DFT results

At the DFT (PBEsol) level, the perovskite phase of BaZrO3 (P-1 phase, (110) film, biaxial strain of 0%, a ≤ b in pseudocubic notation) (remark: not checked against measurements; its symmetry isn't settled) shows an a-axis lattice constant of 4.170 Å, a lattice parameter b of 4.189 Å, a unit cell parameter c of 4.178 Å, a volume per formula unit of 72.98 Å3 and a mean octahedron–anion–octahedron bond angle of 172.7 deg.

At the DFT-LDA level, gadolinium- and titanium-doped Pca2_1 HfO2 with the two dopants on 6.25% and 3.12% of the cation sites respectively and 1.56% of the O sites vacant for charge compensation (zero stress, one Hf29Gd2TiO63 special quasirandom structure (SQS)) (remark: not checked against measurements) shows an a-axis lattice constant of 5.184 Å, a lattice constant b of 5.004 Å and a c lattice parameter of 5.028 Å.

At the DFT (PBEsol) level, Mg-Si co-doped wurtzite AlN with 16.7% Mg and 16.7% Si on the cation sites ((0001) film, biaxial strain ε = +2%, one quasi-random cation arrangement in an Al32Mg8Si8N48 cell) (remark: not checked against measurements) shows an a-axis lattice constant of 3.188 Å and a c lattice parameter of 4.925 Å.

According to DFT-LDA, perovskite BaTiO3 with 1 Hf for Ti in 8 formula units (stress-free, space group R3m, pseudocubic axes a ≤ b ≤ c) (remark: not checked against measurements) has an a-axis lattice constant of 3.975 Å, a lattice parameter b of 3.975 Å, a unit cell parameter c of 3.975 Å, a volume per formula unit of 62.78 Å3, a mean octahedron–anion–octahedron bond angle of 174.0 deg and a maximum lattice angle deviation from 90° of 0.1 deg.

At the DFT (PBEsol) level, ZrO2:(Y,Mo) in the polar Pca2₁ phase, on 12.5% and 6.25% of cation sites respectively (zero stress, one Zr26Y4Mo2O64 special quasirandom structure (SQS)) (remark: not checked against measurements) shows an a-axis lattice constant of 5.291 Å, a lattice constant b of 5.082 Å and a c lattice parameter of 5.098 Å.

According to DFT (PBEsol), Zn-Hf co-doped wurtzite GaN with 25% Zn and 25% Hf on the cation sites (zero stress, one Ga24Zn12Hf12N48 special quasirandom structure (SQS)) (remark: not checked against measurements) has an a-axis lattice constant of 3.304 Å and a c lattice parameter of 5.211 Å.

According to r²SCAN+rVV10, wurtzite-type AlN with neodymium substituted on 33.3% of the cation sites (zero stress, one Al32Nd16N48 special quasirandom structure (SQS)) (remark: not checked against measurements) has an a-axis lattice constant of 3.365 Å and a c lattice parameter of 5.334 Å.

According to r2SCAN meta-GGA, magnesium-doped zinc blende ZnO, 8.33 at.% on the cation sublattice (zero stress, one Zn44Mg4O48 special quasirandom structure (SQS)) (remark: not checked against measurements) has an a-axis lattice constant of 4.553 Å.

At the DFT-LDA level, layered hexagonal (held flat) AlN with Lu on 8.33% of the cation sites (clamped to the wurtzite phase's (0001) plane at -1% biaxial strain, one quasi-random Al44Lu4N48 cell) (remark: not checked against measurements) shows an a-axis lattice constant of 3.108 Å and a c lattice parameter of 4.469 Å.

At the DFT-LDA level, gallium-doped Hf0.5Zr0.5O2 in the polar Pca2_1 phase, Ga on 12.5% of cation sites with compensating V_O on 3.12% of O sites ((001) film, biaxial strain ε = 0%, one quasi-random cation arrangement in a Hf14Zr14Ga4O62 cell) (remark: not checked against measurements) shows an a-axis lattice constant of 5.192 Å, a lattice constant b of 4.975 Å and a c lattice parameter of 5.013 Å.

At the DFT-LDA level, polar orthorhombic (Pca21) HfO2 with Ba on 6.25% of the cation sites and compensating vacancies on 3.12% of the O sites ((001) film at +2% biaxial strain, one quasi-random Hf30Ba2O62 cell) (remark: not checked against measurements) shows an a-axis lattice constant of 5.330 Å, a lattice constant b of 5.072 Å and a c lattice parameter of 4.991 Å.

At the DFT-LDA level, anatase TiO2 with 1 Be for Ti and 2 Ta for Ti in 16 formula units (lowest arrangement found, stress-free, space group P1, the ideal anatase cell's axes a ≤ b) (remark: not checked against measurements) shows an a-axis lattice constant of 3.764 Å, a lattice parameter b of 3.765 Å, a unit cell parameter c of 9.455 Å, a volume per formula unit of 33.50 Å3 and a maximum lattice angle deviation from 90° of 0.2 deg.

At the DFT-LDA level, rutile TiO2 ((100) film at -1% biaxial strain, space group Pnnm, the ideal rutile cell's axes) (remark: not checked against measurements) shows an a-axis lattice constant of 4.611 Å, a lattice parameter b of 4.506 Å, a unit cell parameter c of 2.890 Å and a volume per formula unit of 30.02 Å3.

According to r²SCAN+rVV10, a rutile cell of 8 TiO2 formula units with 1 Ti replaced with Al and 1 H inserted interstitially (lowest-energy configuration in the search, zero-stress geometry, symmetry P1, a ≤ b along the parent rutile axes) (remark: not checked against measurements) has an a-axis lattice constant of 4.521 Å, a lattice parameter b of 4.637 Å, a unit cell parameter c of 2.942 Å, a volume per formula unit of 30.84 Å3 and a maximum lattice angle deviation from 90° of 0.8 deg.

At the r2SCAN meta-GGA level, HfO2 in its polar orthorhombic Pca2₁ form with Ce replacing 12.5% of the cations, the dopants placed on neighbouring sites (Hf28Ce4O64 supercell, cell shape and volume relaxed to zero stress) shows an a-axis lattice constant of 5.286 Å, a lattice constant b of 5.087 Å and a c lattice parameter of 5.120 Å.

According to r²SCAN+rVV10, strontium-doped Hf0.5Zr0.5O2 in the polar Pca2_1 phase, Sr on 3.12% of cation sites with compensating V_O on 1.56% of O sites ((001) film, biaxial strain ε = +1%, one quasi-random cation arrangement in a Zr16Hf15SrO63 cell) (remark: not checked against measurements) has an a-axis lattice constant of 5.314 Å, a lattice constant b of 5.097 Å and a c lattice parameter of 5.056 Å.

At the DFT (PBEsol) level, LaPd (space group Cmcm) (axes a < c < b) shows a cell parameter a of 3.919 Å, a lattice parameter b of 10.936 Å and a unit-cell parameter c of 4.579 Å. Experiment gives it a = 3.947, b = 11.036, c = 4.663 Å (Guinier powder diffraction, on the paper's own axes).

At the DFT (PBEsol) level, gadolinium- and silicon-doped Pca2_1 ZrO2 with the two dopants on 12.5% and 6.25% of the cation sites respectively and 3.12% of the O sites vacant for charge compensation (zero stress, one Zr26Gd4Si2O62 special quasirandom structure (SQS)) (remark: not checked against measurements; the polar phase is strongly distorted) shows an a-axis lattice constant of 5.246 Å, a lattice constant b of 5.095 Å and a c lattice parameter of 5.117 Å.

At the r2SCAN meta-GGA level, polar orthorhombic (Pca21) HfO2 with Ti on 6.25% of the cation sites ((111) film at +2% biaxial strain, one quasi-random Hf30Ti2O64 cell) (remark: not checked against measurements) shows an a-axis lattice constant of 5.311 Å, a lattice constant b of 5.047 Å and a c lattice parameter of 5.073 Å.

According to DFT (PBEsol), rock salt Al0.83Sc0.17N with La on 8.33% of the cation sites (stress-free, one quasi-random Al36Sc8La4N48 cell) (remark: not checked against measurements) has an a-axis lattice constant of 4.279 Å.

At the DFT (PBEsol) level, Ce-alloyed anatase TiO2 with 1 Ce on the Ti sublattice per 8 formula units (stress-free, space group Cm, the ideal anatase cell's axes a ≤ b) (remark: not checked against measurements; functionals give different space groups) shows an a-axis lattice constant of 3.766 Å, a lattice parameter b of 3.846 Å, a unit cell parameter c of 10.077 Å, a volume per formula unit of 36.49 Å3 and a maximum lattice angle deviation from 90° of 0.1 deg.

At the DFT-LDA level, Zn-Ta co-doped h-BN-like AlN (8.33% Zn, 4.17% Ta of cation sites), constrained to be planar (zero stress, one Al42Zn4Ta2N48 special quasirandom structure (SQS)) (remark: not checked against measurements) shows an a-axis lattice constant of 3.298 Å and a c lattice parameter of 4.170 Å.

At the DFT (PBEsol) level, ZrOs (space group Pm-3m, no. 221) shows a cell parameter a of 3.247 Å. When ZrOs (Pm-3m) is measured, a = 3.263 Å (diffraction).

At the DFT-LDA level, wurtzite-type GaN with scandium substituted on 12.5% of the cation sites (zero stress, one Ga42Sc6N48 special quasirandom structure (SQS)) shows an a-axis lattice constant of 3.193 Å and a c lattice parameter of 5.156 Å.

At the HSE06 hybrid DFT level, polar orthorhombic (Pca21) ZrO2 with Lu on 12.5% of the cation sites and compensating vacancies on 3.12% of the O sites (stress-free, one quasi-random Zr28Lu4O62 cell) (remark: not checked against measurements; the polar phase is strongly distorted) shows an a-axis lattice constant of 5.256 Å, a lattice constant b of 5.096 Å and a c lattice parameter of 5.124 Å.

At the r²SCAN+rVV10 level, layered hexagonal GaN doped with 8.33 cat% Er, held flat (zero stress, one Ga44Er4N48 special quasirandom structure (SQS)) (remark: not checked against measurements) shows an a-axis lattice constant of 3.361 Å and a c lattice parameter of 4.701 Å.

At the DFT-LDA level, strontium-doped ZrO2 in the polar Pca2_1 phase, Sr on 3.12% of cation sites with compensating V_O on 1.56% of O sites ((001) film, biaxial strain ε = 0%, one quasi-random cation arrangement in a Zr31SrO63 cell) (remark: not checked against measurements) shows an a-axis lattice constant of 5.222 Å, a lattice constant b of 5.021 Å and a c lattice parameter of 5.054 Å.

At the r²SCAN+rVV10 level, layered hexagonal GaN doped with 4.17 cat% Nd, held flat (zero stress, one Ga46Nd2N48 special quasirandom structure (SQS)) (remark: not checked against measurements) shows an a-axis lattice constant of 3.337 Å and a c lattice parameter of 4.739 Å.

According to DFT-LDA, layered hexagonal (held flat) AlN with Sc on 25% of the cation sites (clamped to the wurtzite phase's (0001) plane at 0% biaxial strain, one quasi-random Al36Sc12N48 cell) (remark: not checked against measurements) has an a-axis lattice constant of 3.203 Å and a c lattice parameter of 4.395 Å.

At the DFT-LDA level, Zr-substituted rutile TiO2 (1 Zr_Ti per 8-f.u. cell) ((110) film at -2% biaxial strain, space group Imm2, the ideal rutile cell's axes a ≤ b) (remark: not checked against measurements; for one orientation of the dopants) shows an a-axis lattice constant of 4.568 Å, a lattice parameter b of 4.568 Å, a unit cell parameter c of 2.901 Å, a volume per formula unit of 30.26 Å3 and a maximum lattice angle deviation from 90° of 1.3 deg.

At the r²SCAN+rVV10 level, Y-doped rocksalt Al0.83Sc0.17N with 16.7% of the cation sites substituted (zero stress, one Al32Sc8Y8N48 special quasirandom structure (SQS)) (remark: not checked against measurements) shows an a-axis lattice constant of 4.307 Å.

According to DFT (PBEsol), vacancy-compensated Mg-substituted B1-Al0.75Sc0.25N (dopant cation fraction 6.25%, 2.08% of N sites empty) (zero stress, one Al33Sc12Mg3N47 special quasirandom structure (SQS)) (remark: not checked against measurements) has an a-axis lattice constant of 4.193 Å.